When α-oxygen (O) (pressure: 3 GPa) is calculated with PBEsol+D3(BJ), the lowest zone-centre optic mode frequency (negative when imaginary) is 165.1 cm⁻¹.
We ran MACE-MPA-0 (machine-learned potential) on W2RhAl (I4/mmm) and found that its lowest zone-centre optic mode frequency (negative when imaginary) is 40.31 cm⁻¹.
We ran PET-OMat-S (machine-learned potential) on Ge7C (Amm2) and found that its lowest zone-centre optic mode frequency (negative when imaginary) is 41.65 cm⁻¹.
When baddeleyite-type TiO2 (P21/c) (-1.5% biaxial strain in the (001) plane) is calculated with DFT (r2SCAN), the lowest zone-centre optic mode frequency (negative when imaginary) is 130.1 cm⁻¹.
We ran DFT (r2SCAN) on orthorhombic perovskite BiInO3 (Pna21) (+1.5% (010) biaxial strain, out-of-plane dimension fixed) and found that its lowest zone-centre optic mode frequency (negative when imaginary) is 33.42 cm⁻¹.
We ran DFT (r2SCAN) on CaY2TiO6 (R3) (at the lattice parameters of CaIn2TiO6) and found that its lowest zone-centre optic mode frequency (negative when imaginary) is 163.4 cm⁻¹, its average high-frequency dielectric constant is 4.240, its direction-averaged n(0) is 2.059 and its birefringence Δn (n_e − n_o) is -0.048.
We ran EAM (force field) on Ag5AuCu2 (I4/mmm) and found that its lowest zone-centre optic mode frequency (negative when imaginary) is 50.00 cm⁻¹.
When Y3Ni2Ag (P4/mmm) is calculated with PET-OMat-S (machine-learned potential), the lowest zone-centre optic mode frequency (negative when imaginary) is 54.10 cm⁻¹.
We ran optPBE-vdW on InGa4N2As3 (R3m) and found that its lowest zone-centre optic mode frequency (negative when imaginary) is 33.65 cm⁻¹.
When MgPt6Pd (Fm-3m) is calculated with hybrid DFT (HSE06), the lowest zone-centre optic mode frequency (negative when imaginary) is 94.40 cm⁻¹.
When SbNO (Cc) (+1% biaxial strain in the (001) plane) is calculated with PET-OMat-S (machine-learned potential), the lowest zone-centre optic mode frequency (negative when imaginary) is 138.4 cm⁻¹.
When HgS (R3m) is calculated with DFT (r2SCAN), the lowest zone-centre optic mode frequency (negative when imaginary) is 19.00 cm⁻¹, the average κ_L at room temperature is 0.879 W/m·K, the κ_L perpendicular to c at room temperature is 0.892 W/m·K and the mean κ_lat of the monoisotopic crystal at room temperature is 0.881 W/m·K.
When kesterite Cu2ZnGeS4 (I-4) (+3% (100) biaxial strain) is calculated with hybrid DFT (HSE06), the lowest zone-centre optic mode frequency (negative when imaginary) is 77.30 cm⁻¹.
We ran HISS on BaYZn4 (Immm) (remark: doubtful: it relaxed to a cell whose proportions differ from the given one's by over 8%) and found that its lowest zone-centre optic mode frequency (negative when imaginary) is -60.49 cm⁻¹.
When Ba4Zn (I4/mmm) is calculated with DFT (PBEsol), the lowest zone-centre optic mode frequency (negative when imaginary) is 28.18 cm⁻¹.
We ran DFT-LDA on wurtzite CdO (+4.5% (10-10) biaxial strain, out-of-plane dimension fixed) and found that its lowest zone-centre optic mode frequency (negative when imaginary) is 59.52 cm⁻¹.
When ordered K0.5Li0.5CuBr2 (I222) (+1% strain along [010], no Poisson relaxation) is calculated with CHGNet 0.3.0 (machine-learned potential), the lowest zone-centre optic mode frequency (negative when imaginary) is -35.22 cm⁻¹.
We ran DFT (PBEsol) on CoBiTe (Pmn21) and found that its lowest zone-centre optic mode frequency (negative when imaginary) is 81.07 cm⁻¹.
When MgZn5S4Se2 (P3m1) (+2% biaxial strain in the (0001) plane, other dimensions held) is calculated with DFT (PBEsol), the lowest zone-centre optic mode frequency (negative when imaginary) is 35.32 cm⁻¹, the average high-frequency dielectric constant is 6.120, the direction-averaged n(0) is 2.474 and the birefringence Δn (n_e − n_o) is -0.026.
When PbGe (Cm) (at the lattice parameters of SnGe) is calculated with PET-MAD-S 1.6 (machine-learned potential), the lowest zone-centre optic mode frequency (negative when imaginary) is 19.33 cm⁻¹.
When MgBiO3 (R-3) (+2% (10-10) biaxial strain, out-of-plane dimension fixed) is calculated with DFT (PBEsol), the lowest zone-centre optic mode frequency (negative when imaginary) is 96.40 cm⁻¹.
When thortveitite-type Sc2Ge2O7 (C2/m) is calculated with DFT (PBEsol), the lowest zone-centre optic mode frequency (negative when imaginary) is -48.10 cm⁻¹.
We ran DFT (PBEsol) on HgZn5S4Te2 (R3) (+1.5% [11-20]/[0001] shear strain) and found that its lowest zone-centre optic mode frequency (negative when imaginary) is 40.43 cm⁻¹.
When Cd2MgS2Te (P3m1) is calculated with DFT (r2SCAN), the lowest zone-centre optic mode frequency (negative when imaginary) is 32.83 cm⁻¹.
When NiPt5Fe2 (I4/mmm) (-3.6% (001) biaxial strain) is calculated with DFT (r2SCAN), the lowest zone-centre optic mode frequency (negative when imaginary) is 57.62 cm⁻¹.
When Cs2CaCd2Se4 (C2/m) (-1% (010) biaxial strain) is calculated with DFT (PBEsol), the lowest zone-centre optic mode frequency (negative when imaginary) is 44.26 cm⁻¹, the average high-frequency dielectric constant is 5.479 and the direction-averaged n(0) is 2.341.
When B2 TiRu (uniaxial [111] strain of -4.5%) is calculated with DFT (PBEsol), the lowest zone-centre optic mode frequency (negative when imaginary) is 224.9 cm⁻¹.
We ran vdW-DF2 on BAl4As4Sb (I-4m2) and found that its lowest zone-centre optic mode frequency (negative when imaginary) is 59.72 cm⁻¹.
When Ti3Si4C7 (R3m) is calculated with BEEF-vdW, the lowest zone-centre optic mode frequency (negative when imaginary) is 47.30 cm⁻¹.
When Mn2CoGe (F-43m) (+3% [110]/[001] shear strain) is calculated with MACE-MPA-0 (machine-learned potential), the lowest zone-centre optic mode frequency (negative when imaginary) is 195.5 cm⁻¹.
We ran N12 on chalcopyrite AgGaS2 (I-42d) (-0.75% uniaxial strain along [001]) and found that its lowest zone-centre optic mode frequency (negative when imaginary) is 40.78 cm⁻¹, its average high-frequency dielectric constant is 6.335 and its direction-averaged n(0) is 2.517. Experiment gives unstrained AgGaS2 (I-42d) an electronic permittivity of 5.7 (optical reflectivity). Experiment gives unstrained AgGaS2 (chalcopyrite, I-42d) a refractive index of 2.4.
We ran r2SCAN+rVV10 on GeSc2Se4 (R3m) and found that its lowest zone-centre optic mode frequency (negative when imaginary) is 29.45 cm⁻¹.